zinc-blende cobalt monoxide, transition: Néel by r2SCAN+U linear response, Monte Carlo => T_N (linear response) 54 K; vs experiment: CoO (rock salt, Fm-3m): Néel temperature 290 K
CsFeF4 (P4/mmm) by r2SCAN linear response, Monte Carlo => T_N (linear response) 260 K; vs experiment: CsFeF4 (α): Néel temperature 160 K (magnetic susceptibility)
KCoO2 (I-42d), transition: Néel by PBE+U linear response, Monte Carlo => T_N (linear response) 706 K
rock-salt nickel monoxide by r2SCAN linear response, Monte Carlo => T_N (linear response) 436 K; vs experiment: Néel temperature 523 K
tetragonal K2CoPdF6 (P4/m) by r2SCAN linear response, Monte Carlo => T_N (linear response) 442 K
tetragonal Tl2NiPdF6 (P4/mmm) by r2SCAN linear response, Monte Carlo => T_N (linear response) 536 K
tetragonal ordered FeSe0.5S0.5 (P4mm), transition: Néel by r2SCAN linear response, Monte Carlo => T_N (linear response) 285 K
tetragonal Li2ReO3 (P4/mmm) by r2SCAN linear response, Monte Carlo => T_N (linear response) 1190 K
cubic LaAc3Fe4O12 (Im-3m) by r2SCAN linear response, Monte Carlo => T_N (linear response) 782 K
Ni2RuSe6 (Pca21), transition: Néel by r2SCAN linear response, Monte Carlo => T_N (linear response) 121 K
orthorhombic copper manganese arsenide (MnCuAs) (Pnma) by r2SCAN linear response, Monte Carlo => T_N (linear response) 469 K; vs experiment: Néel temperature 360 K (for Mn, of the Mn moments, by resistivity and neutron diffraction, on a single crystal of Cu₀.₉₅MnAs)
tetragonal Ca3CuO2F4 (P4/mmm) by r2SCAN linear response, Monte Carlo => T_N (linear response) 170 K